Simulation summary

Formula & Symmetry & Case & experiment & Method & Result \\
\hline
I1 La1 O1 & #129 & neutral iodine vacancy, 24-atom host supercell & undoped I1 La1 O1 (P4/nmm): band gap = 4.82 eV (powder, diffuse reflectance) & PBE+D3(BJ) & theoretical widest band gap in the vicinity of the Fermi level 2.452 eV; theoretical highest occupied to lowest unoccupied eigenvalue gap 0.207 eV \\
β-Si$_3$N$_4$ & #176 & selenium substitutional on nitrogen (site 1 of 2), on 1 of 16 sublattice sites & - & optB86b-vdW & highest spin moment of any atom 0.040 μ_B \\
wurtzite MgO & P63mc & (11-20) surface, 8.3 Å film & MgO (Fm-3m): mean surface energy = 1 J/m² (298 K) & rigid-ion Morse (force field) & surface formation energy 1.28 J m⁻² \\
ordered InCl$_{0.5}$I$_{0.5}$ & #12 & - & - & PBEsol0 & theoretical VBM–CBM gap 1.92 eV \\